| Formula | Symmetry | Case | Method | Remark | Result | lab value |
|---|---|---|---|---|---|---|
| TiPd | P4/mmm | - | r2SCAN+rVV10 | - | atomic volume 15 Å³ per atom | TiPd (Pm-3m): volume 16.08 Å³/atom (diffraction) |
| Si: silicon with 1 C, 1 O and 1 H added, in charge state −1, structure 85fb9e | - | - | Our DFT code (PBEsol) | - | E − E_initial -1.77 eV | - |
| YIr3B2 | C2/m | (10-1) surface | DFT-r2SCAN | - | surface formation energy 1.6 J/m2 | - |
| tetragonal MoSi3W | P4/nmm | - | DFT-r2SCAN | - | magnetic moment per atom 0.0 μB/atom | - |
| cubic NPoSr3 | Pm-3m | - | r2SCAN+rVV10 | - | magnetic moment per atom 0.0 μB/atom | - |
| GaAs (Ge knock-on, strain +2%) | - | - | VASP (LDA) | - | displacement energy E_d 8.06 eV; recombination barrier 0.552 eV; Ω_rel (pair) 2.75 Å3 | - |
| ScInF6 | P2/c | - | DFT-r2SCAN | - | magnetic moment per atom 0.0 μB/atom | - |
| tetragonal Cs2O2Zn | I4/mmm | - | DFT-r2SCAN | - | atomic volume 27 Å³ per atom | - |
| tetragonal Mo3NbP4Sr2(001) slab | P4_2/mcm | another cut | DFT-PBE | - | surface formation energy 1.0 J/m2 | - |
| Cu3TaTe4 | P-43m | (110) surface | r2SCAN+D4 | - | surface formation energy 0.7 J/m2 | - |
| hexagonal AgLa3Mg3Ni2 | P-62m | - | DFT-r2SCAN | - | volumetric mass density 5.63 g cm⁻³; E_compound − E_competing phases 9 meV/atom; E_coh per atom 3.47 eV/atom; Fermi-level density of states 0.74 per eV per atom | - |
| hexagonal Cu4HfIn | P-6m2 | - | DFT-r2SCAN | - | atomic volume 14 Å³ per atom | - |
| Eu2Ni3Sb4 | P-4m2 | - | DFT-r2SCAN | - | atomic volume 22 Å³ per atom | - |
| orthorhombic Li2O2Pd(010) slab | Immm | - | DFT-r2SCAN | - | surface formation energy 0.7 J/m2 | - |
| monoclinic BaNi4Pr3 | P2/c | no spin | DFT-r2SCAN | - | volumetric mass density 6.80 g cm⁻³; Fermi-level density of states 0.741 per eV per atom | - |
| hexagonal CuPS2Ta2 | P6_3mc | - | DFT (LDA) | - | atomic volume 15 Å³ per atom | - |
| rhombohedral As2BaO11Ta2 | R32 | - | DFT-PBEsol | - | calculated E_g (direct) 3.33 eV | - |
| BaMg2Pb2 | I4/mmm | (112) surface | DFT-r2SCAN | - | vacuum work function 3.7 eV | - |
| cubic Au(001) slab | Im-3m | - | DFT-r2SCAN | - | surface formation energy 1.1 J/m2 | Au (Fm-3m): mean surface energy 1.39 J/m² (polycrystal) |
| ruthenium (0001) with an overlayer of osmium (strain −0.4%, temperature 105 °C, pressure 5 Pa) | - | - | VASP (RPBE) | counted from water less hydrogen | ΔE(O*) 0.03 eV | - |
| silicon containing 10^20.07 gallium atoms per cm³ and grown at 1200 °C | - | - | VASP (PBEsol) | - | log10 hole carrier concentration (cm-3) 20.07; log₁₀ of the solubility C_sol in cm⁻³ 20.35; dopant chemical potential relative to saturation -0.113 eV | - |
| hexagonal BaCuP | P6_3/mmc | - | DFT-PBE | - | magnetic moment per atom 0.0 μB/atom | - |
| WS2 with 17% WSe2, doped with 10^20.58 cm⁻³ Nb, grown at 1100 °C with anion share 0.9 | - | - | VASP (PBEsol with hybrid band edges) | an upper limit | log10 of the compensating charge concentration in cm⁻³ 12 | - |
| monoclinic BiClI2O6 | C2 | - | r2SCAN, averaged at 300 K | - | mean hole effective mass m_h* 1.07 m₀ | - |
| cubic AgIrLa2 | Fm-3m | - | DFT-PBE | - | atomic volume 25 Å³ per atom | - |
| ZnSc2Al2O7 | R3m | - | TASK | - | calculated difference between the minimum direct gap and the fundamental gap with the TASK functional 0.00 eV | - |
| MgBe2N2 | P-3m1 | N vacancy | the study of a defect in DD-RSH-CAM (on r2SCAN's structures) | - | donor ionization energy of the anion vacancy relative to the conduction band edge from DD-RSH-CAM 1.48 eV; DD-RSH-CAM acceptor ionisation energy of the defect, measured from the valence band edge 5.14 eV; DD-RSH-CAM depth of the defect's deepest level from the nearer band edge 1.48 eV | - |
| Sc2CBr2 | P-3m1 | - | DFT-HSE06 | - | calculated E_g (direct) 2.02 eV | - |
| rhombohedral BiLiO3 | R-3 | neutral vacancy on the O sublattice, O-rich | DFT-r2SCAN | - | ΔE_f 1.2 eV | - |
| zinc-doped GaSb with a dopant concentration of 10^20.05 cm⁻³, annealed at 400 °C after growth at 600 °C, an anion share of 0.2 and a hydrogen partial pressure of 10^−1 bar | - | - | VASP (PBEsol with hybrid band edges) | - | log10 hole carrier concentration (cm-3) 20.05; acceptor ionization energy 0.0107 eV; log10 of the compensating charge concentration in cm⁻³ 16.93; log₁₀ of the solubility C_sol in cm⁻³ 20.09; dopant chemical potential relative to saturation -0.0215 eV | - |
| AgBiP2S6 | P-1 | - | HSE06+D3 | - | E_form -0.3 eV/atom | - |
| LaZn3P3 | P63/mmc | - | DFT-HSE06 | - | calculated E_g (direct) 1.74 eV | - |